Simulation summary

ordered In0.75Ga0.25Se [R3m, #160] / HSE06+D3(BJ) / wavenumber of the lowest-lying optical phonon at the Brillouin zone centre (negative if imaginary): 21.89 cm-1
In1 Mg2 Rh4 Ti1 [P4/mmm, #123] / PET-OMat-S (machine-learned potential) / bulk modulus B: 146 GPa
Ag3 F1 O4 Te1 [P-43m, #215] / rSCAN / cell volume per atom: 16 A^3/atom
Sb2S2Se [R-3m] / r2SCAN+D3(BJ) (remark: without LO-TO splitting) / highest Γ-point phonon frequency: 282 cm-1
Ge1 Mg3 P4 Rb2 [C222, #21] / rSCAN (remark: doubtful: it includes the strain energy of another functional's geometry) / enthalpy of formation: -0.6 eV/atom
Cu6 Mo1 Nb1 [P4/mmm, #123] / HSE06 / wavenumber of the lowest-lying optical phonon at the Brillouin zone centre (negative if imaginary): 49.25 cm-1
Ni1 Si2 [Pnnm, #58], in the PtSi2 lattice / r2SCAN / N(E) within ~0.2 eV of EF: 0.381 states/eV per atom
Co1 Ga2 [P4/mmm, #123] / PBEsol / cell volume per atom: 15 A^3/atom
Ge1 Rh1 Y2 [Amm2, #38] / PET-OMAD-S (machine-learned potential) / Hill shear modulus: 33.94 GPa / modulus of elasticity (Hill average): 90.54 GPa / Poisson's ratio (Hill): 0.334 / polycrystalline longitudinal sound velocity: 4.464 km s⁻¹ / transverse acoustic velocity vT in polycrystalline form: 2.230 km s⁻¹ / θD^el: 267.9 K
Co1 Mn1 Ni4 [Pmm2, #25] / PET-OMat-S (machine-learned potential) / bulk modulus B: 96 GPa
Hf3 Nb1 S8 [P-3m1, #164] / HSE06 / theoretical band gap: 0.0 eV
Bi1 La1 O2 S1 [P2_1/m, #11] / LDA / theoretical band gap: 2.4 eV
Ac4 N2 S3 [C2/m, #12] / PBEsol (remark: without LO-TO splitting) / highest Γ-point phonon frequency: 526 cm-1
Ge3 Mg1 S2 Se2 [R-3m, #166] / MACE-MPA-0 (machine-learned potential) / second-order elastic constant C44: 43.87 GPa / Poisson's ratio (Hill): 0.290 / polycrystalline longitudinal sound velocity: 4.875 km s⁻¹ / transverse acoustic velocity vT in polycrystalline form: 2.649 km s⁻¹ / θD^el: 318.1 K
Ba1 In1 Li1 Pd1 [R3m, #160] / r2SCAN+SOC / enthalpy of formation: -0.5 eV/atom
Sr2CdO3 [Imm2], +0.8% biaxial strain in the (001) plane / PBEsol / cell volume per atom: 16 A^3/atom
V2SiMoC4 [P3m1] / PET-MAD-S 1.6 (machine-learned potential) / cell volume per atom: 11 A^3/atom
wolframite InTaO4 [P2/c, #13], uniaxially strained by +0.5% along [010] / r2SCAN (remark: without LO-TO splitting) / highest Γ-point phonon frequency: 819 cm-1; vs experimental value: unstrained InTaO4 (P2/c): highest zone-centre phonon 829 cm⁻¹ (powder, Raman scattering)
Ag1 Na1 Rb2 S4 Ti1 [C222, #21] / LDA / hole effective mass (harmonic mean over directions): 0.977 m_e
Ga2Al2B3P7 [I-4m2] / PET-OMAD-S (machine-learned potential) / Hill shear modulus: 63.73 GPa / modulus of elasticity (Hill average): 160.0 GPa / second-order elastic constant C11: 198.5 GPa / second-order elastic constant C12: 43.04 GPa / second-order elastic constant C13: 75.28 GPa / second-order elastic constant C33: 201.3 GPa
Bi1 Cu1 Sn1 [F-43m, #216], under 4.5 GPa / PET-OMAD-S (machine-learned potential) / cell volume per atom: 22 A^3/atom
Cu2Al3 [P-3m1], +1% uniaxial strain along [11-20] / r2SCAN / wavenumber of the lowest-lying optical phonon at the Brillouin zone centre (negative if imaginary): 123.9 cm-1
Hg5 Pb1 Se2 Te4 [Cm, #8], under 2 GPa / HISS / theoretical Eg^dir: 0.931 eV
Cd3 S1 Te3 Zn1 [Pmm2, #25] / HSE06 / wavenumber of the lowest-lying optical phonon at the Brillouin zone centre (negative if imaginary): 34.35 cm-1